Simulation summary

According to HSE06, a (010)-oriented surface of HfWTi2O8 (hafnium tungsten titanium oxide) (space group Cmmm) (10.0 Å thin film) has a density of states within about 0.2 eV of the Fermi level of 0.320 states/eV per atom.
According to HSE06, a (11-20)-oriented surface of YAgSe2 (yttrium silver selenide) (space group P-3m1) (16.1 Å thin film) has an electron affinity of 3.48 eV.
At the vdW-DF-cx level, a (110)-oriented surface of ReMoS2Te2 (space group Imm2) (10.0 Å thin film) shows an electron affinity of 4.45 eV.
According to PBEsol, Va_Al^{0} in V-Al compound VAl12 (space group Im-3) (periodic cell with 52 atoms) has a density of states within about 0.4 eV of the Fermi level of 0.546 states/eV per atom and a largest spin moment on one atom of 0.000 μB.
According to HSE06, Sb_B in silver tetracyanoborate (space group P-43m) (substitution level 1/4) has a theoretical widest gap near the Fermi level of 4.503 eV and a theoretical gap between filled and empty levels of 4.503 eV.
According to TASK, Ac4Cd4As3PO4 (space group I4mm) has a theoretical band gap of 2.00 eV.
At the HSE06 level, a (11-20)-oriented surface of SnGe4S3Te2 (space group R3m) (8.1 Å thin film) shows an electron affinity of 3.83 eV.
At the PBEsol level, Ga_B in Mn2Co21B6 (manganese cobalt boride) (space group Fm-3m) (substitution level 1/6) shows a density of states within about 0.4 eV of the Fermi level of 1.203 states/eV per atom, a spin polarisation near the Fermi level of -25.76 %, a net spin moment of the cell of 26.56 μB and a largest spin moment on one atom of 2.493 μB.
At the HSE06 level, Al_Ga in BaRh2GaAs (barium rhodium gallium arsenide) (space group I4mm) (substitution level 1/5) shows a substitution energy of -0.07 eV.
According to BLYP, cubic Laves phase Cr2Nb has a density of states within about 0.4 eV of the Fermi level of 1.185 states/eV per atom.
At the PBEsol level, a (110)-oriented surface of Fe-Co compound Fe4Co5 (space group I4/mmm) (11.9 Å thin film) shows a work function of 4.98 eV.
According to PBEsol, Va_Ru^{0} (next to 8 Al, 1 Co and 5 Ru) in Ru-Co-Ni-Al compound Ru3CoNiAl5 (space group P4mm) (40-site supercell, all Δμ = 0 relative to the elemental phases) has a defect formation energy of 1.40 eV.
According to MS1, a (100)-oriented surface of Mg2IrSi2 (magnesium iridium silicide) (space group P4/mbm) (9.3 Å thin film) has a work function of 3.98 eV.
At the N12-SX level, a (110)-oriented surface of MgCuP (magnesium copper phosphide) (space group F-43m) (6.1 Å thin film) shows an ionization potential of 4.09 eV.
According to r2SCAN, the Fe-Co-Ni compound FeCo2Ni4 (space group Cm) has a lattice constant a of 4.276 Å, a lattice constant b of 2.467 Å, a lattice constant c of 14.33 Å, a density of 9.016 g/cm³, a mean distance to the nearest neighbour of 2.466 Å and a mean distance from Fe to its 12 nearest neighbours of 2.486 Å.
According to HSE06, Ga4InP4Sb (space group Imm2) has a theoretical smallest direct gap of 0.836 eV.
According to PET-OMat-S (machine-learned potential), the Sc-Pt-Zn compound Sc2Pt4Zn3 (space group C2/m) has a volume of 15.9 Å³ per atom.
At the r2SCAN level, Ga_Sn in La-Rh-Sn compound LaRhSn (space group P31m) (substitution level 1/9) shows a lattice constant a of 7.466 Å, a lattice constant c of 4.246 Å, a mean distance from the doped site to its 12 nearest neighbours of 3.134 Å and a change in volume per atom of -0.968 %.
At the r2SCAN level, Ru substituting for Rh in CrRh2Sn (space group P4/mmm) (1 in 16) shows a substitution energy of 0.69 eV.
At the PBEsol level, the (11-20) surface of KLiMnCl6 (space group P312) (6.2 Å film) shows an ionization potential of 7.21 eV.
According to N12, a (100)-oriented surface of Ga4InAs4Sb (space group Imm2) (4.1 Å thin film) has an ionization potential of 4.64 eV.
According to r2SCAN, the Pd-Au-Zn compound Pd2AuZn (space group Fm-3m) has an energy of formation of -0.35 eV per atom.
At the HSE06 level, Hg_Au in ZnAu2At4 (space group P-42m) (substitution level 1/8) (remark: doubtful: it includes the strain energy of another functional's geometry) shows a substitution energy of 0.35 eV.
According to optB88-vdW, Re_Ni in fluorite-type nickel disilicide (substitution level 1/8) (remark: doubtful: it includes the strain energy of another functional's geometry) has a substitution energy of 1.20 eV.
At the PBEsol level, Ni_Zr in monoclinic zirconia (substitution level 1/8) shows a theoretical widest gap near the Fermi level of 2.383 eV and a theoretical gap between filled and empty levels of 0.940 eV. Experiment gives undoped ZrO2 (P21/c) a band gap of 5.5 eV.
At the r2SCAN level, Nb3ReSe8 (niobium rhenium selenide) (space group Cm) (remark: doubtful: it includes the strain energy of another functional's geometry) shows an energy of formation of -0.88 eV per atom.
At the r2SCAN level, CdAg2SiS3Te (space group Cm) shows a lattice constant a of 8.237 Å, a lattice constant b of 7.939 Å and a lattice constant c of 7.136 Å.
At the HISS level, Zr2CoNiBi2 (space group P-4m2) shows a density of states within about 0.4 eV of the Fermi level of 0.297 states/eV per atom.
At the r2SCAN+rVV10+SOC level, LiIrBi2O6 (lithium iridium bismuth oxide) (space group R3) shows a density of states within about 0.4 eV of the Fermi level of 0.369 states/eV per atom.
According to r2SCAN, a (110)-oriented surface of Ti-W-Ru compound Ti5WRu4 (space group P4/mmm) (8.6 Å thin film) has a density of states within about 0.2 eV of the Fermi level of 0.833 states/eV per atom.
According to r2SCAN, the Cu-Ag-Au-Al compound CuAg4Au3Al (space group Cm) has an energy of formation of -0.09 eV per atom.
According to MACE-MPA-0 (machine-learned potential), K2PdTe2 (space group Cmc21) has a highest zone-centre vibration of the computed cell of 181.5 cm⁻¹.